crystal & symmetry & functional & bulk modulus K [GPa] & expt. \\
\hline
Ba$_3$Pd$_7$C$_2$ & R$\bar{3}$m, No. 166 & r2SCAN & 88 & - \\
Pd$_7$Se$_2$ & P2$_1$/c, No. 14 & r2SCAN & 145 & - \\
Cs$_3$Mg$_2$H$_7$ & I4/mmm, No. 139 & r2SCAN & 21 & - \\
LiCo2Ni8 & C2/m & r2SCAN & 186 & - \\
Sc$_3$InS$_6$ & I4$_1$/amd, No. 141 & r²SCAN+rVV10 & 62 & - \\
Fe$_7$Al$_3$ & C2/m, No. 12 & r2SCAN & 150 & - \\
Ca$_3$C$_3$Cl$_2$ & Cmcm, No. 63 & r2SCAN & 62 & - \\
LiSi$_3$P$_3$ & Pmc2$_1$, No. 26 & r2SCAN & 35 & - \\
rock salt GeSe & - & r2SCAN & 63 & GeSe (Pnma): bulk modulus 37.9 GPa \\
Ba$_5$B$_4$TeO$_{14}$ & P4/mnc, No. 128 & r2SCAN & 77 & - \\
LuSb3O9 & Cc & r²SCAN+rVV10 & 102 & - \\
NiZnAl$_4$ & I4/mcm, No. 140 & r2SCAN & 106 & - \\
Mo$_{15}$Se$_{19}$ & P6$_3$/m, No. 176 & r2SCAN & 36 & - \\
MgGeF6 & R-3 & r2SCAN & 31 & - \\
SrPb2SnTe4 & P4/mmm & r2SCAN & 40 & - \\
Li5Ni3N3 & P-62m & r2SCAN & 83 & - \\
SrCa$_3$Hf$_4$O$_{12}$ & Pm, No. 6 & r2SCAN & 169 & - \\
CaRh$_2$Ge$_2$ & I4/mmm, No. 139 & r2SCAN & 113 & - \\
Fe$_5$Ir$_7$ & Cmmm, No. 65 & r2SCAN & 263 & - \\
Na$_8$Ti$_5$O$_{14}$ & P$\bar{1}$, No. 2 & r²SCAN+U & 83 & - \\
alpha-MoGe$_2$ & - & r2SCAN & 172 & - \\
Ni$_2$PtAl$_3$ & P4/mmm, No. 123 & r2SCAN & 186 & - \\
Cr3AlB4 & Pmmm & r2SCAN & 223 & - \\
K4Sr(CN2)3 & Im-3m & r²SCAN+rVV10 & 57 & - \\